formula, space group, experiment, functional, remark, result
tetragonal Sn2BeMgP4 (213) surface, "I-4, tetragonal", -, r2SCAN, may be polar, surface energy 0.94 J/m2
monoclinic TiNa2N2, "C2/c, monoclinic", -, r2SCAN, -, density 2.77 g/cm³; energy above competing phases 16 meV/atom; cohesive energy 4.19 eV/atom
indium arsenide, -, "band gap = 0.35 eV (298 K), density = 5.668 g/cm³ (sphalerite, 300 K, X-ray density)", r²SCANh, -, calculated least direct gap 0.53 eV; density 5.58 g/cm³; energy above competing phases -340 meV/atom
SnO, Cmcm, "SnO (P4/nmm): smallest direct gap = 2.27 eV, band gap = 0.7 eV, density = 6.5 g/cm³", HSE06+D3, -, calculated least direct gap 1.69 eV; calculated band gap with spin-orbit coupling 1.39 eV; density 5.62 g/cm³; energy above competing phases 152 meV/atom